Computed values

DFT (PBE) gives La substituting for Zr (site 1 of 2) in Zr2TiGeO8 in Pmmm (25% La) a lattice constant a of 3.184 Å, a lattice constant b of 6.705 Å, a lattice constant c of 6.911 Å, a mean distance from the doped site to its 6 nearest neighbours of 2.329 Å and a change in volume per atom of 5.261 %.
DFT (PBEsol) gives V2RuFe in P4/mmm, tetragonal a lattice constant a of 2.923 Å, a lattice constant c of 5.771 Å, a density of 8.713 g/cm³, a mean distance to the nearest neighbour of 2.498 Å and a shortest distance between two atoms of 2.474 Å.
As measured, unstrained BaPbF6 (R-3m) has a = 7.45, c = 7.53 Å (diffraction). DFT (PBEsol) gives BaPbF6 in R-3m (under +1.6% of biaxial strain in the (0001) plane) a lattice constant a of 7.699 Å and a lattice constant c of 7.521 Å.
PBE+D3(BJ) gives a Te(Br) center (site 4 of 12) in NaLiNb2Br12 in Pc, monoclinic (on 1 of 24 sublattice sites) a lattice constant a of 6.456 Å, a lattice constant b of 7.160 Å, a lattice constant c of 20.14 Å, a mean distance from the doped site to its nearest neighbour of 2.668 Å and a change in volume per atom of 1.294 %.
DFT (PBEsol) predicts that a Sb(S) center (site 4 of 4) in 8H-zinc sulphide (on 1 of 24 sublattice sites) has a lattice constant a of 3.799 Å, a lattice constant c of 25.03 Å, a mean distance from the doped site to its 4 nearest neighbours of 2.540 Å and a change in volume per atom of 1.754 %.
DFT (PBE) gives Au2CuSn3 in P-31m a lattice constant a of 7.526 Å and a lattice constant c of 5.457 Å.
DFT (PBE) gives a P(C) center (next to 3 Nb and 3 Ti) in NbTi3C4 in R-3m, rhombohedral (x_P = 6.25%) a lattice constant a of 3.129 Å, a lattice constant c of 30.54 Å, a mean distance from the doped site to its 6 nearest neighbours of 2.362 Å and a change in volume per atom of 3.038 %.
DFT (PBE) gives La4S5O in Cm a lattice constant a of 17.10 Å, a lattice constant b of 4.284 Å, a lattice constant c of 7.790 Å, a density of 4.719 g/cm³, a mean distance to the nearest neighbour of 2.682 Å and a β of the conventional cell of 115.5 °.
DFT (PBE) predicts that a W(Ti) center in anti-CdI2-type dititanium oxide (x_W = 12.5%) has a lattice constant a of 2.970 Å, a lattice constant c of 4.843 Å, a mean distance from the doped site to its 3 nearest neighbours of 2.236 Å and a change in volume per atom of 0.071 %.
DFT (PBEsol) gives a slab model of the (111) surface of ruthenium metal (Ru) (film thickness ~11 Å) a lattice constant a of 2.665 Å, a mean distance to the nearest neighbour of 2.600 Å and a height between the outermost atoms of 8.544 Å.
DFT (PBEsol) predicts that an ultrathin sheet of W3S5Te has a lattice constant a of 3.205 Å, a lattice constant b of 16.55 Å and a height between the outermost atoms of 3.563 Å.
When CuZr2Sb3 (P-4m2) is measured, a = 3.94, c = 8.697 Å (diffraction). DFT (PBEsol) predicts that CuZr2Sb3 in P-4m2 has a lattice constant a of 3.870 Å, a lattice constant c of 8.575 Å, a density of 7.903 g/cm³, a mean distance to the nearest neighbour of 2.861 Å and a mean distance from Cu to its 8 nearest neighbours of 2.849 Å.
DFT (PBE) gives a Mg(In) center in ordered In0.5Al1.5O3 in R3, rhombohedral (on 1 of 4 sublattice sites) a lattice constant a of 4.982 Å, a lattice constant c of 13.43 Å, a mean distance from the doped site to its 6 nearest neighbours of 2.126 Å and a change in volume per atom of -1.175 %.
DFT (PBE) predicts that a Cd(Li) center (6-fold site) in Li2NbSbO6 in R3, rhombohedral (on 1 of 8 sublattice sites) has a lattice constant a of 5.265 Å, a lattice constant c of 13.89 Å, a mean distance from the doped site to its 6 nearest neighbours of 2.347 Å and a change in volume per atom of 3.657 %.
PBE+D3(BJ) gives Ge substituting for Ga (site 2 of 2) in In3GaTeSe3 in P3m1 (25% Ge) a lattice constant a of 4.067 Å, a lattice constant c of 33.32 Å, a mean distance from the doped site to its 4 nearest neighbours of 2.574 Å and a change in volume per atom of 0.742 %.
DFT (PBEsol) predicts that FeCo5 in P-6m2, hexagonal has a lattice constant a of 2.458 Å and a lattice constant c of 12.06 Å.